We ran PBE on Pt2RuIrSi4 in Pm, #6 (at 12 GPa) and found that its V/N is 13.9 Å3/atom. We ran r2SCAN+rVV10 on LiNbSe3 in P4mm, #99 and found that its V/N is 29.0 Å3/atom. We ran PET-MAD-S 1.6+D3(BJ) (machine-learned potential) on zinc-blende GaN in F-43m, #216 and found that its V/N is 11.3 Å3/atom. As measured, GaN (P63mc) has a volume of 11.52 Å³/atom (diffraction). We ran PBE on HfNb5N6 in C2/m, #12 (+0.75% uniaxial strain along [100]) and found that its V/N is 11.0 Å3/atom. When GeBiSbS4 in I-4m2, #119 is calculated with SevenNet-l3i5 (machine-learned potential), the V/N is 24.4 Å3/atom. When FeCoMnNi in Pmmm, #47 is calculated with vdW-DF-cx (remark: not the ground state), the V/N is 10.4 Å3/atom. We ran LDA+U on ZnO in F-43m, #216 (-0.5% biaxial strain in the (111) plane) and found that its V/N is 10.7 Å3/atom. Measurements on unstrained ZnO (P63mc) find a volume of 11.90 Å³/atom (298 K, diffraction). We ran LDA on AuInO2 in P4/mmm and found that its V/N is 13.9 Å3/atom. When InGaSc2N4 in Pm, #6 is calculated with r²SCAN, the V/N is 13.9 Å3/atom. We ran r2SCAN+rVV10 on InB5N3P3 in Amm2, #38 and found that its V/N is 13.5 Å3/atom. When layered LiCoO2 in R-3m (+2% biaxial strain in the (0001) plane) is calculated with PBE, the V/N is 8.4 Å3/atom. Experiment gives unstrained LiCoO2 (R-3m) a volume of 8.04 Å³/atom (298 K, diffraction). When Ni4SiGe3 in Pm, #6 (-0.8% biaxial strain in the (100) plane) is calculated with LDA, the V/N is 12.5 Å3/atom.